Within DFT-PBEsol, Sc4InN5 (space group Immm) (+2.4% uniaxial strain along [001]) is found to have a calculated bandgap of 0.44 eV.
Experiment gives WMoS4 (alloy, P63/mmc) at ambient pressure a band gap of 1.4 eV (photoluminescence at ambient conditions). Within GW (G0W0 from PBE), WMoS4 (space group P-6m2) (at 6 GPa) is found to have a calculated bandgap of 0.96 eV.
In the lab, FeAs (Pnma) at ambient pressure shows a band gap of 0 eV (metallic, no gap). Within DFT-PBE, westerveldite (iron arsenide) (at p = 10 GPa) is found to have a calculated bandgap of 0.00 eV.
LuTaO4 (space group P-4m2) (at 4 GPa) was studied in PBE0@PBE, where its calculated bandgap equals 5.22 eV.
ordered AlTe0.25Se0.25S0.5 (space group P3m1) was studied in PBE+D3(BJ), where its calculated bandgap equals 0.37 eV.
CoPd3Ge2Si2 (space group Pm) (at p = 3 GPa) was studied in DFT-r2SCAN, where its calculated bandgap equals 0.00 eV.
Li3SbTe3S (space group R3m) was studied in DFT-HSE06, where its calculated bandgap equals 1.09 eV.
In the lab, BeS (F-43m) shows a band gap of 5.5 eV. zinc-blende beryllium sulphide (space group F-43m) was studied in GW (G0W0 from PBE), where its calculated bandgap equals 4.50 eV.
Within DFT-PBEsol, EuPdCdHg (space group F-43m) (on the lattice of EuPdCdZn) is found to have a calculated bandgap of 0.00 eV.
zirconium nitride fluoride (space group P4/nmm) was studied in GW (G0W0 from PBE), where its calculated bandgap equals 3.21 eV.
BeS2 (space group Cccm) (+4.5% (001) biaxial strain) was studied in SCAN, where its calculated bandgap equals 1.37 eV.
A sheet of ordered In0.5Ga0.5S0.5Se0.5 was studied in DFT-HSE06, where its calculated bandgap equals 2.46 eV.